M11-L run on Li3TaSe4 (P-43m, cubic) finished: calculated smallest direct gap = 3.227 eV
SOGGA11-X run on TlAlPAs (Cc, monoclinic) finished: calculated smallest direct gap = 2.661 eV
PBEsol+D3(BJ) run on InSbSe3 (Cmc2_1, orthorhombic), +3% uniaxial strain parallel to [100] (remark: doubtful: the gap is so narrow that the bands may be crossed or inverted) finished: calculated smallest direct gap = 0.848 eV [lab value: unstrained InSbSe3 (Pnma): band gap 0.92 eV (optical measurement)]
DFT-PBEsol run on half-Heusler TiIrSb (F-43m) finished: calculated smallest direct gap = 1.739 eV [lab value: smallest direct gap 2.4 eV (powder, diffuse reflectance)]
B3PW91 run on HfZrS4 (P-3m1, trigonal), (0001) plane strained biaxially by +0.75% finished: calculated smallest direct gap = 2.699 eV
TASK run on Cu2BrI (P42cm) finished: calculated smallest direct gap = 3.114 eV
hybrid DFT (HSE06) run on MgBeGe2As4 (I-4, tetragonal) finished: calculated smallest direct gap = 1.516 eV, hole effective mass mh* harmonically averaged over directions = 0.204 m_0
LAK run on Be3Zn5S5Se3 (P3m1, trigonal) finished: calculated smallest direct gap = 2.767 eV
DFT-PBEsol run on Hf3Si3N8 (R-3m) finished: calculated smallest direct gap = 1.818 eV
B1WC run on Sc2AlN3 (Pmmn, orthorhombic) finished: calculated smallest direct gap = 1.478 eV
DSH run on ZnN6 (C2, monoclinic) finished: calculated smallest direct gap = 6.912 eV
rev-vdW-DF2 run on In5Al2P4As3 (R3m) finished: calculated smallest direct gap = 0.392 eV
DFT (LDA) run on MgGa2HfO6 (R3, rhombohedral) finished: calculated smallest direct gap = 3.663 eV
hybrid DFT (HSE06) run on Na2Mg2PAs (P4mm, tetragonal) finished: calculated smallest direct gap = 2.101 eV
hybrid DFT (HSE06) run on Au2CdSiSe2Te2 (C2, monoclinic) finished: calculated smallest direct gap = 1.368 eV
mBJ run on LiGaSSe (I2_12_12_1, orthorhombic), (010) biaxial strain, ε∥ = -3%, ε⊥ = 0 finished: calculated smallest direct gap = 3.979 eV